DFT results

- 2H-molybdenum ditelluride: rev-vdW-DF2 (remark: doubtful) hole effective mass m_h* harmonically averaged over directions 1.512 m_e
- orthorhombic Sn4SiGe3O16 (space group #71): MACE-MPA-0 (machine-learned potential) formation enthalpy -1.86 eV per atom
- trigonal HfSSe (space group #156), two-dimensional crystal, 1-layer: DFT (LDA) (remark: doubtful) EA 5.37 eV
- 2H-TaS2 (space group P63/mmc), sheet, 2 layers: vdW-DF-cx electron work function 6.01 eV; vs measured: TaS2 (P63/mmc): work function 5.6 eV